First-principles data

DFT (r2SCAN) predicts that ordered PbSe0.125S0.375Te0.5 (I4/mmm) has a mean atomic volume of 31.4 Å3/atom.
PET-OMat-S+D3(BJ) (machine-learned potential) predicts that InGa2Se3 (indium gallium selenide) (Cm) has a mean atomic volume of 26.1 Å3/atom.
As measured, HfSi (Pnma) has a volume of 16.97 Å³/atom (diffraction). PW91 predicts that HfSi (hafnium silicide) (P63/mmc) has a mean atomic volume of 20.1 Å3/atom.
In the lab, MoIr (Pmma) shows a volume of 14.64 Å³/atom (diffraction). DFT (PBEsol) gives MoIr (P-6m2) a mean atomic volume of 14.5 Å3/atom.
PET-OMat-S (machine-learned potential) predicts that Sc2GaN3 (scandium gallium nitride) (I4/mmm) has a mean atomic volume of 11.1 Å3/atom.
MACE-MPA-0 (machine-learned potential) predicts that TiCo3N (titanium cobalt nitride) (Pm-3m) has a mean atomic volume of 10.5 Å3/atom.
MACE-MPA-0 (machine-learned potential) predicts that Y2TaNbO8 (P2) has a mean atomic volume of 12.7 Å3/atom.
DFT (PBEsol) gives AgIn (P-6m2) a mean atomic volume of 19.9 Å3/atom.
Experiment gives IrO2 (P42/mnm) a volume of 10.68 Å³/atom (diffraction). DFT (PBEsol) predicts that rutile-type IrO2 has a mean atomic volume of 10.6 Å3/atom.
PBE+D3(BJ) predicts that AsP (P21) has a mean atomic volume of 19.7 Å3/atom.
DFT (PBEsol) gives ordered AlAs0.75P0.25 (P-43m) a mean atomic volume of 22.2 Å3/atom.
MACE-MPA-0 (machine-learned potential) gives HgPb3SeTe3 (Amm2) a mean atomic volume of 34.9 Å3/atom.
In the lab, GeS (Pnma) shows a volume of 20.48 Å³/atom (diffraction). rev-vdW-DF2 predicts that GeS (R3m) has a mean atomic volume of 20.4 Å3/atom.
MACE-MPA-0 (machine-learned potential) predicts that OS5Y4 (P21212) has a mean atomic volume of 22.6 Å3/atom.
DFT (PBE) gives TiVO4 (titanium vanadium oxide) (Pmn21) a mean atomic volume of 10.4 Å3/atom.
DFT (PBEsol) gives ordered GaAs0.5Sb0.5 (P3m1) a mean atomic volume of 25.8 Å3/atom.